DFT results

GGA-PBEsol run on MgSiO3 (space group Cm, #8) finished: Debye temperature from elastic constants = 522.2 K [experiment: MgSiO3 (enstatite, Pbca): Debye temperature 731 K (from elastic constants, from room-temperature mean sound velocity)]
r²SCAN run on 14H-SiC (space group P3m1), +1.5% biaxial strain in the (10-10) plane finished: atomic volume = 10.6 Å³ per atom [experiment: unstrained SiC (P3m1): volume 10.35 Å³/atom (diffraction)]
GGA-PBE run on Ba4BiSb (space group I4mm), -2.4% biaxial strain in the (001) plane finished: DOS near EF (about ±0.2 eV) = 0.662 states/eV per atom, energy relative to the unstrained structure = 6.739 meV atom⁻¹, mean in-plane stress σ∥ (positive = tensile) = -1.017 GPa
PET-OMat-S (machine-learned potential) run on MnNiB2P2 (space group Pm, #6) finished: formation energy from the elements = -0.04 eV/atom
PET-OMat-S (machine-learned potential) run on ordered Ga0.5Al0.5P0.5Sb0.5 (space group R3m, #160) (remark: without LO-TO splitting) finished: top zone-centre optical mode = 365 cm⁻¹
GGA-PBEsol run on 4H-Ge, biaxially strained by -4.5% in the (0001) plane, cell otherwise fixed finished: energy relative to the unstrained structure = 56.26 meV atom⁻¹, mean in-plane stress σ∥ (positive = tensile) = -9.667 GPa
GFN1-xTB (tight binding) run on Sn3Si5 (space group R3m), +2.4% biaxial strain in the (0001) plane finished: atomic volume = 26.6 Å³ per atom
revTPSS run on ordered Si0.5Ge0.5 (space group P63/mmc, #194) finished: formation energy from the elements = 0.27 eV/atom
GGA-PBEsol run on monoclinic CoSb2 (space group P21/c, #14), +2.4% uniaxial deformation along [100] finished: atomic volume = 19.8 Å³ per atom
r²SCAN run on SnTi3S8 (space group P-4), on the lattice of SnTi3Se8 (remark: doubtful) finished: mh* (harmonic average over directions) = 1.804 m0
GGA-PBEsol run on titanium niobium oxide (TiNb3O8) (space group P2/m, #10) finished: density = 5.556 g cm⁻³, avg. NN distance rNN = 1.993 angstrom, cell parameter a = 4.824 angstrom, b = 2.921 angstrom, unit-cell edge length c = 9.643 angstrom, conventional unit-cell parameter β = 90.67 degrees
PET-OMat-S (machine-learned potential) run on Cr-V-Bi compound CrVBi2 (space group P-3m1, #164) finished: atomic volume = 23.1 Å³ per atom
GGA-PBE run on PbSi4CGe4 (space group R3m, #160), at 6 GPa finished: DOS near EF (about ±0.2 eV) = 0.235 states/eV per atom
LDA (VWN) run on L10 MnGa (space group P4/mmm, #123) finished: computed bandgap energy = 0.00 eV
SevenNet-l3i5 (machine-learned potential) run on lead zirconium oxide (PbZrO3) (space group Pm-3m, #221), at 5 GPa finished: bulk modulus B0 = 174 GPa [experiment: PbZrO3 (orthorhombic perovskite, Pbam) at ambient pressure: bulk modulus 154 GPa]
PBEsol+D3 run on cadmium zinc telluride (CdZn2Te3) (space group P3m1, #156), +2% strain along the [1-100] axis, no transverse cell relaxation finished: electron band mass = 0.06 m0
GGA-PBE run on TlGaSeTe (space group Amm2) finished: electron band mass = 0.40 m0
GGA-PBEsol run on barium hafnium lead oxide (Ba2HfPbO6) (space group P4/mmm, #123) (remark: doubtful) finished: mh* (harmonic average over directions) = 0.828 m0
LDA run on ordered Ge0.5Si2.5N4 (space group I-4, #82), -1.5% uniaxial deformation along [110] finished: energy relative to the unstrained structure = 2.594 meV atom⁻¹, longitudinal stress in uniaxial tension (+) or compression (−) = -5.495 GPa
GGA-PBE run on TiMoRu2 (space group P4/mmm), +1% uniaxial strain along [001] finished: ⟨ε⊥⟩ = -0.354 %
GGA-PBEsol run on strontium zirconium lead oxide (Sr2ZrPbO6) (space group Fm-3m, #225) finished: VRH shear modulus G = 68.13 GPa, isotropic Young's modulus in the Voigt–Reuss–Hill (VRH) scheme = 176.8 GPa, c11 = 280.7 GPa, c12 = 77.98 GPa, c44 = 51.96 GPa
optB88-vdW run on GeSc2Te4, free-standing 2D crystal (remark: doubtful: the gap is so narrow that the bands may be crossed or inverted) finished: computed Eg^dir = 0.544 eV
CHGNet 0.3.0 (machine-learned potential) run on V3GeS4O (space group P-6m2, #187) finished: bulk modulus B0 = 84 GPa
GFN1-xTB (tight binding) run on GaAs (space group Pa-3), on the lattice of InAs finished: bulk modulus B0 = 36 GPa [experiment: unstrained GaAs (F-43m): bulk modulus 74.8 GPa]
r²SCAN run on Cs2PtAuO6 (space group Fm-3m), at 20 GPa finished: DOS near EF (about ±0.2 eV) = 0.932 states/eV per atom
GGA-PBE run on ZrTiN2O (space group Cc, #9), biaxially strained by -3% in the (001) plane, cell otherwise fixed finished: avg. NN distance rNN = 1.927 angstrom, minimum first-shell coordination distance d_min of O = 1.957 angstrom, longest O bond length in the first coordination shell = 2.197 angstrom
GGA-PBEsol run on L1₁-ordered CuPt (remark: doubtful) finished: DOS near EF (about ±0.2 eV) = 0.425 states/eV per atom
LDA run on ordered W0.25Mo0.75N (space group P-6m2, #187), +3% uniaxial deformation along [1-100] (remark: doubtful) finished: energy relative to the unstrained structure = 14.70 meV atom⁻¹
HSE06@PBE run on calcium platinum oxide (Ca4PtO6) (space group R-3c, #167) finished: computed bandgap energy = 4.17 eV
LDA run on InBNP (space group P3m1, #156) (remark: without LO-TO splitting) finished: top zone-centre optical mode = 953 cm⁻¹
GW (G₀W₀@PBE) run on cubic perovskite BaTiO3 finished: computed bandgap energy = 3.10 eV [experiment: band gap 3.41 eV (thermal gap from high-temperature equilibrium conductivity (above 600 C), conductivity minimum vs PO2)]
GGA-PBEsol run on defect chalcopyrite HgAl2Se4 (space group I-4), +3% biaxial strain in the (110) plane (remark: doubtful) finished: average high-frequency dielectric constant = 7.357, directionally averaged long-wavelength refractive index = 2.712